DFT results

orthorhombic ordered Ba₀.₅Ca₀.₅CdSi (space group Pmm2, no. 25) by PET-MAD-S 1.6 (machine-learned potential) -> minimum optical phonon frequency ω_min at the Γ point (imaginary modes negative) 60.71 cm^-1
trigonal CSi₂ (space group P3̄m1, no. 164) by SCAN -> electronic density of states near the Fermi level (within about 0.2 eV) 0.198 states/eV per atom
rhombohedral GeCrTe₃ (space group R3̄, no. 148), (0001)-plane biaxial strain: +2%, cell clamped out of plane by PBE+D3(BJ) -> highest spin moment of any atom 2.837 μB, ΔE vs. the undeformed cell 7.505 meV/atom, avg. in-plane stress (+ = tension) 2.326 GPa; vs expt.: unstrained GeCrTe3 (layered van der Waals crystal, ferromagnetic, R-3): ordered moment 3 μB (single crystal, for Cr, 10 K, magnetization)
1T-HfSe2 (space group P-3m1), +4.5% shear strain between [11-20] and [0001] by PBE+D3(BJ) -> ΔE vs. the undeformed cell 2.173 meV/atom, shearing stress 0.632 GPa
SnMoSSe3 (space group P3m1) by rev-vdW-DF2 (remark: doubtful: it relaxed to a cell whose proportions differ from the given one's by over 8%) -> formation energy -0.3 eV/atom
tetragonal LuScO₂Br₂ (space group P4mm, no. 99), (001)-plane biaxial strain: -1.2% by PBE+D3(BJ) -> perpendicular strain ε⊥ along the (001) normal 1.077 %
CuGaTi2Se6 (space group P4/mmm) by MACE-MPA-0 (machine-learned potential) -> formation energy -0.3 eV/atom
HfSn3S8 (space group C2/m), +1.5% biaxial strain in the (100) plane by r2SCAN+D3(BJ) -> mh* (harmonic average over directions) 0.691 m_0, ΔE vs. the undeformed cell 4.887 meV/atom, avg. in-plane stress (+ = tension) 2.294 GPa
tetragonal Sr₂HfNbO₆ (space group P4/m, no. 83) by PBEsol -> formation energy -3.2 eV/atom
orthorhombic RuNbO₄ (space group Cmmm, no. 65) by r²SCAN -> electronic density of states near the Fermi level (within about 0.2 eV) 0.355 states/eV per atom, spin polarisation near the Fermi level -68.39 %, highest spin moment of any atom 0.745 μB
trigonal zirconium ditelluride (space group P3̄m1, no. 164) by PBE+D3(BJ) -> unit-cell parameter a 3.877 angstrom, unit-cell edge length c 6.540 angstrom, volumetric mass density 6.757 g/cm³, mean nearest-neighbor separation 2.887 angstrom; vs expt.: a = 3.95, c = 6.63 Å (octahedral, metal-rich sample), density 6.38 g/cm³
orthorhombic tantala (space group Pmm2, no. 25) by PET-OMat-S (machine-learned potential) -> cell volume per atom 13 A^3/atom; vs expt.: Ta2O5 (Pmmm): volume 12.73 Å³/atom (diffraction)